First-principles data

| Compound | Symmetry | System | Theory | Volume [Å³ per atom] | lab value |
|---|---|---|---|---|---|
| cubic Ga4AsBi3 | P-43m, cubic | - | SCAN | 29.4 | - |
| tetragonal PtS | P42/m, tetragonal | - | PET-OMat-S (machine-learned potential) | 17.5 | PtS (P42/mmc): volume 18.36 Å³/atom (diffraction) |
| monoclinic Ga2Al6N6AsP | Cm, monoclinic | +1% uniaxial strain along [100] | MACE-MPA-0 (machine-learned potential) | 13.3 | - |
| tetragonal InBi | P4/nmm, tetragonal | +0.8% biaxial strain in the (110) plane | mBEEF | 31.3 | unstrained InBi (P4/nmm): volume 29.88 Å³/atom (diffraction) |
| TaCo5Al4 | P4/mmm | at 3 GPa | r2SCAN meta-GGA | 11.6 | - |
| tetragonal BaVCoP2 | I-4m2, tetragonal | at 3 GPa | DFT (PBEsol) | 17.7 | - |
| monoclinic Al3Te2Se2 | C2/m, monoclinic | +0.75% biaxial strain in the (100) plane | PBEsol+D4 | 22.5 | - |
| Hf2VSe4Te2 | P3m1 | - | rev-vdW-DF2 | 25.7 | - |
| monoclinic BaSrGeS4 | P21/m, monoclinic | -1.6% uniaxial strain along [100] | r2SCAN meta-GGA | 26.6 | - |
| Ti2PdNi3Al2 | P3m1 | +2% uniaxial strain along [1-100] | PET-OMAD-S (machine-learned potential) | 13.7 | - |
| tetragonal YScSi | I4/mmm, tetragonal | - | BEEF-vdW | 22.7 | - |
| NbMoS4 | P2/m | - | r2SCAN+D3(BJ) | 18.8 | - |